Calculated properties

MgCuAl (P-62m); r2SCAN; lattice constant a 6.493 Å; lattice constant c 3.975 Å; density 3.942 g/cm³; mean distance to the nearest neighbour 2.579 Å
Heusler ScCu2In (Fm-3m); PBEsol; lattice constant a 6.321 Å; density 7.544 g/cm³; mean distance to the nearest neighbour 2.737 Å; vs expt.: a = 6.362 Å (diffraction)
CsKO2Cl (Cm); r2SCAN; lattice constant a 7.455 Å; lattice constant b 4.780 Å; lattice constant c 7.951 Å; density 2.925 g/cm³; mean distance to the nearest neighbour 2.337 Å; mean distance from K to its 7 nearest neighbours 2.967 Å
Ba2ZrSnO6 (Fm-3m), under an applied pressure of 6 GPa; r2SCAN; lattice constant a 8.243 Å; density 6.886 g/cm³; mean distance to the nearest neighbour 2.224 Å; shortest distance from O to its first shell of neighbours 2.049 Å; longest distance from O to its first shell of neighbours 2.072 Å; change in volume -3.357 %
LiSbS (C2/m), under an applied pressure of 3 GPa; PBEsol; lattice constant a 6.938 Å; lattice constant b 4.216 Å; lattice constant c 8.308 Å; density 4.395 g/cm³; mean distance to the nearest neighbour 2.425 Å; mean distance from the Li site to its 7 nearest neighbours 2.641 Å
cassiterite (SnO2), +1.2% [001] uniaxial strain; r2SCAN; lattice constant a 4.746 Å; lattice constant c 3.246 Å; density 6.845 g/cm³; mean distance to the nearest neighbour 2.056 Å; shortest distance from O to its first shell of neighbours 2.056 Å; longest distance from O to its first shell of neighbours 2.080 Å; vs expt.: unstrained SnO2 (cassiterite, P42/mnm): density 7 g/cm³ (synthetic); unstrained SnO2 (rutile type, P42/mnm): a = 4.72, c = 3.16 Å
Ta4Au (I4/m); r2SCAN; lattice constant a 7.152 Å; lattice constant c 3.491 Å; density 17.13 g/cm³; mean distance to the nearest neighbour 2.834 Å; mean distance from Ta to its 14 nearest neighbours 3.042 Å
PdNiGe (P4/nmm), -0.5% [001] uniaxial strain; r2SCAN; lattice constant a 3.616 Å; lattice constant c 6.183 Å; density 9.766 g/cm³; mean distance to the nearest neighbour 2.387 Å; shortest distance from Ni to its first shell of neighbours 2.354 Å; longest distance from Ni to its first shell of neighbours 2.557 Å; vs expt.: unstrained PdNiGe (PbFCl type, P4/nmm): a = 3.595, c = 6.272 Å (X-ray diffraction), density 9.74 g/cm³ (X-ray density, X-ray diffraction)
FrRb2I2Br (Cm); r2SCAN; lattice constant a 27.39 Å; lattice constant b 5.229 Å; lattice constant c 9.063 Å; density 3.946 g/cm³; mean distance to the nearest neighbour 3.632 Å; β of the conventional cell 109.3 °
Ta2Pb (I4/mmm), (110) in-plane biaxial strain of -1.2%; r2SCAN; lattice constant a 3.571 Å; lattice constant c 9.152 Å; density 16.20 g/cm³; mean distance to the nearest neighbour 2.887 Å; shortest distance from Pb to its first shell of neighbours 2.969 Å; longest distance from Pb to its first shell of neighbours 3.015 Å
Al2TeSe4 (I4/m); r2SCAN; lattice constant a 7.688 Å; lattice constant c 6.365 Å; density 4.392 g/cm³; mean distance to the nearest neighbour 2.473 Å; shortest distance from Te to its first shell of neighbours 2.840 Å; longest distance from Te to its first shell of neighbours 2.840 Å
KAg2YCl6 (R-3); r2SCAN; lattice constant a 6.824 Å; lattice constant c 22.30 Å; density 3.083 g/cm³; mean distance to the nearest neighbour 2.716 Å